HSE06 run on thortveitite-type Sc2Ge2O7 in #12 finished: calculated energy band gap = 6.33 eV
SCAN run on Sr3PdAs4 in Immm finished: calculated energy band gap = 0.00 eV
PBEsol run on orthorhombic Ba4SbAs in #63 finished: polycrystalline longitudinal sound velocity = 2.945 km/s, S-wave velocity of the polycrystalline material = 1.678 km/s, ΘD (elastic) = 164.5 K
HSE06 run on trigonal Ga2AlAsBi2 in #156, in the unit cell of Ga2AlAsSb2 finished: calculated energy band gap = 0.00 eV
r2SCAN+rVV10 run on tetragonal La2AuAl7 in #99 finished: mean atomic volume = 20.8 Å³/atom
HSE06 run on rhombohedral SrPtCuZn in #160 finished: lowest zone-center optical phonon frequency (negative if imaginary) = 68.96 cm^-1
SevenNet-0 (machine-learned potential) run on ZrTiFe4 in F-43m finished: mean atomic volume = 13.8 Å³/atom
PBEsol run on Y3AlAs4 in R3m finished: ⟨ε∞⟩ = 8.832, direction-averaged n(0) = 2.972
r²SCAN run on hexagonal HfSiC2 in #186, pressurized to 2.5 GPa finished: ΔV/V = -1.380 %
PBEsol run on ZnGa2S2Te2 in C2 (remark: doubtful) finished: ⟨ε∞⟩ = 8.728, direction-averaged n(0) = 2.954
PBEsol run on trigonal SnGe3Si8 in #156 finished: mean atomic volume = 21.7 Å³/atom
MACE-MPA-0+D3(BJ) (machine-learned potential) run on cubic Cd3ZnO4 in #215 finished: mean atomic volume = 15.3 Å³/atom
r2SCAN+rVV10 run on trigonal Al2S3 in #156 finished: mean atomic volume = 19.5 Å³/atom
r2SCAN+D4 run on tetragonal LiLa2CuO2Te2 in #115 finished: formation energy from the elements = -2.33 eV/atom
PBEsol run on SrLiBi in P63/mmc finished: bulk modulus B = 32 GPa
Stillinger-Weber (force field) run on zinc-blende CdSe in F-43m finished: mean atomic volume = 27.7 Å³/atom; vs measured: CdSe (P63mc): volume 28.05 Å³/atom (diffraction)
PBEsol run on trigonal Fe2Si in #164 finished: magnetic moment = 0.67 μ_B/atom
HSE03 run on rhombohedral Ir2Cu2Ni in #166, in the unit cell of Ir2Cu2Pd finished: calculated energy band gap = 0.00 eV
r²SCAN run on PdCoO2 delafossite, pressurized to 10 GPa finished: length of lattice vector a = 2.778 Å, cell length c = 17.63 Å, density ρ = 8.344 g cm⁻³, mean distance to the closest neighbouring atom = 1.897 Å, shortest center-to-vertex distance in the O coordination polyhedron = 1.870 Å, maximum distance from O to its first-shell neighbors = 1.976 Å; vs measured: PdCoO2 (delafossite 3R, R-3m) at ambient pressure: a = 2.831, c = 17.746 Å (hexagonal setting, powder X-ray diffraction)
vdW-DF-cx run on tetragonal BaLaS2F in #129 finished: mean atomic volume = 25.3 Å³/atom
r²SCAN run on trigonal LaScNi2Ga2 in #164 finished: density ρ = 6.636 g cm⁻³, mean distance to the closest neighbouring atom = 2.654 Å, length of lattice vector a = 4.275 Å, cell length c = 6.968 Å, mean bond length between the Ga site and its 10 nearest neighbours = 2.829 Å
PBEsol run on cubic BaSrAuAs in #216 (remark: without LO-TO splitting) finished: top zone-centre optical mode = 114 cm^-1
PBEsol run on monoclinic MgLa2HfO6 in #12 finished: formation energy from the elements = -3.39 eV/atom
HSE06 run on NiCuAg3 in Cm, at 16 GPa finished: electronic DOS in a window of about ±0.2 eV centered on the Fermi energy = 0.276 states/eV per atom